Calculated properties

formula; symmetry; method; remark; result; lab value
CrReO5; P4/n; r2SCAN; -; theoretical band-gap energy 0.00 eV; -
SrZnOS; P6_3mc; r2SCAN+rVV10; -; VB-edge O(p) orbital fraction 29 %; -
GdCo4ZnSi3; P4/mmm; r2SCAN; -; "elastic shear modulus 116 GPa; E-modulus 285 GPa"; -
PtPoO4; P2_1/c; r2SCAN+rVV10; -; total magnetic moment per atom 0.00 μB per atom; -
Cu3Mn2O5F; Cm; r2SCAN+rVV10; -; enthalpy of formation -1.40 eV atom⁻¹; -
SrCaAg2As2; P-3m1; HSE06; -; total magnetic moment per atom 0.00 μB per atom; -
K2GeBr6; Fm-3m; HSEsol; -; total magnetic moment per atom 0.00 μB per atom; -
Th2SnN2Br; P4/nmm; r2SCAN; -; "elastic shear modulus 38 GPa; E-modulus 95 GPa"; -
Hf5Sn4; P6_3/mcm; r2SCAN; -; cell volume per atom 21.6 Å³ per atom; -
NaCu4Te4; P-6m2; r2SCAN; -; enthalpy of formation -0.24 eV atom⁻¹; -
TiNbZn; P6_3/mmc; r2SCAN; -; "density ρ 7.00 g cm⁻³; energy above the convex hull of competing phases 146 meV/atom; cohesive energy (E_coh) 4.21 eV atom⁻¹; N(EF) 1.01 per eV per atom"; -
Ca5Sn; I4/mcm; PBE; -; enthalpy of formation -0.20 eV atom⁻¹; -
GdZnBr4Cl; P4/n; r2SCAN; -; "density ρ 4.44 g cm⁻³; energy above the convex hull of competing phases 44 meV/atom; cohesive energy (E_coh) 3.44 eV atom⁻¹"; -
V3Cr2B12; R-3m; r2SCAN; -; total magnetic moment per atom 0.00 μB per atom; -
Li3Fe2Cr2O8; C2/m; r2SCAN+U; -; enthalpy of formation -2.05 eV atom⁻¹; -
Pb5CuF12; Cmm2; r2SCAN; the magnetic order is undecided; "highest magnetic moment on any atom 0.74 μ_B; saturation magnetisation μ_0M_s 0.04 T; energy by which FM order is favored over the best competing order 0.0 meV per magnetic atom"; -
AlF3; P2_13; r2SCAN; -; cell volume per atom 10.7 Å³ per atom; AlF3 (R-3c): volume 10.90 Å³/atom (diffraction)
NaLiBa2F6; I4/m; r2SCAN; -; cell volume per atom 13.8 Å³ per atom; -
CdAl2ThO6; R32; HSE06; -; theoretical min. direct gap 4.67 eV; -
Hf2O3(SeO3); P2_1/c; HSE06; -; cell volume per atom 11.7 Å³ per atom; -
Li2Cr3RuO8; R3m; r2SCAN; -; cell volume per atom 9.9 Å³ per atom; -
La2MnGeO6; Fm-3m; r2SCAN+U; -; theoretical band-gap energy 0.99 eV; -
Cd2GeSiP4; I-4; HSE06; -; theoretical min. direct gap 2.08 eV; -
LiAlS2; I-42d; r2SCAN; -; density ρ 2.06 g cm⁻³; -